Simulation summary

crystal & space group & case & observed & method & remark & result \\
\hline
RbK2LaBr6 & R3, no. 146 & neutral La vacancy, periodic cell with 40 atoms & - & hybrid DFT (HSE06) & - & calculated width of the largest electronic gap close to EF 3.134 eV; calculated energy of the lowest unoccupied state relative to the highest occupied state 2.012 eV; net magnetic moment of the simulation cell (spin only) 3 μ_B; maximum atom-resolved spin moment 0.379 μ_B \\
Zn2Sn2AsSb3 & C2, no. 5 & - & - & hybrid DFT (HSE06) & - & calculated width of the largest electronic gap close to EF 0.424 eV; calculated energy of the lowest unoccupied state relative to the highest occupied state 0.424 eV \\
thortveitite-type Sc2Ge2O7 & - & Mn incorporated on the Ge sublattice, 1 of 6 replaced & - & LAK & - & calculated width of the largest electronic gap close to EF 1.563 eV; calculated energy of the lowest unoccupied state relative to the highest occupied state 1.563 eV \\
Rb4KF5 & Immm, no. 71 & neutral F self-interstitial, periodic cell with 30 atoms & - & hybrid DFT (HSE06) & - & calculated width of the largest electronic gap close to EF 4.521 eV; calculated energy of the lowest unoccupied state relative to the highest occupied state 3.165 eV; net magnetic moment of the simulation cell (spin only) 1 μ_B; maximum atom-resolved spin moment 0.522 μ_B \\
K2P3 & Fddd, no. 70 & - & - & RS-DDH & - & calculated width of the largest electronic gap close to EF 2.395 eV; calculated energy of the lowest unoccupied state relative to the highest occupied state 2.395 eV \\
Ag2HPO4 & P3112 & Ni substituting for Ag (5-fold site), 1 in 6 & - & HISS & doubtful & calculated width of the largest electronic gap close to EF 1.463 eV; net magnetic moment of the simulation cell (spin only) 1 μ_B \\
hexagonal GaP & - & Li incorporated on the Ga sublattice, 1 of 18 replaced & GaP (P63mc): band gap 2.19 eV (nanostructure, film, 10 K, photoluminescence excitation) & hybrid DFT (HSE06) & - & calculated width of the largest electronic gap close to EF 2.008 eV; calculated energy of the lowest unoccupied state relative to the highest occupied state 0.000 eV \\
CdZnO2 & R3m, no. 160 & - & - & DFT (r2SCAN) & - & calculated width of the largest electronic gap close to EF 0.239 eV; calculated energy of the lowest unoccupied state relative to the highest occupied state 0.239 eV \\
CuAlTe2 & I-42d, no. 122 & - & band gap 2.06 eV (approximate) & r2SCAN+rVV10 & - & calculated width of the largest electronic gap close to EF 1.698 eV; calculated energy of the lowest unoccupied state relative to the highest occupied state 1.698 eV \\
WMoS3Te & Pm, no. 6 & - & - & HSE06+D3(BJ) & - & calculated width of the largest electronic gap close to EF 1.095 eV; calculated energy of the lowest unoccupied state relative to the highest occupied state 1.095 eV \\
chalcopyrite CuAlS2 & I-42d & Zr substituting for Al, 1 in 10 & undoped CuAlS2 (chalcopyrite, I-42d): band gap 3.5 eV & DD-r2SCANH & doubtful & calculated width of the largest electronic gap close to EF 1.962 eV \\
Ga8P6AsSb & Amm2, no. 38 & - & - & DFT-PBEsol & - & calculated width of the largest electronic gap close to EF 0.695 eV; calculated energy of the lowest unoccupied state relative to the highest occupied state 0.695 eV \\
Cd3HgSe4 & Pm, no. 6 & neutral Se vacancy (site 1 of 4), periodic cell with 32 atoms & - & hybrid DFT (HSE06) & - & calculated width of the largest electronic gap close to EF 1.706 eV; calculated energy of the lowest unoccupied state relative to the highest occupied state 1.706 eV \\
LuSi2TaO8 & I-4m2, no. 119 & neutral O vacancy (site 2 of 2), periodic cell with 36 atoms & - & DD-r2SCANH+SOC & - & calculated width of the largest electronic gap close to EF 3.650 eV; calculated energy of the lowest unoccupied state relative to the highest occupied state 3.650 eV \\
4H-SiC & - & Ge incorporated on the Si sublattice (site 2 of 2), 1 of 16 replaced & undoped SiC (4H, P63mc): band gap 3.2 eV (300 K) & r2SCAN+rVV10 & - & calculated width of the largest electronic gap close to EF 2.533 eV; calculated energy of the lowest unoccupied state relative to the highest occupied state 2.533 eV \\
MgTe & R3m, no. 160 & In incorporated on the Mg sublattice (site 1 of 3), 1 of 21 replaced & undoped MgTe (phase not stated): band gap 3.5 eV (approximate value) & SCAN+rVV10 & - & calculated width of the largest electronic gap close to EF 1.664 eV; calculated energy of the lowest unoccupied state relative to the highest occupied state 0.281 eV \\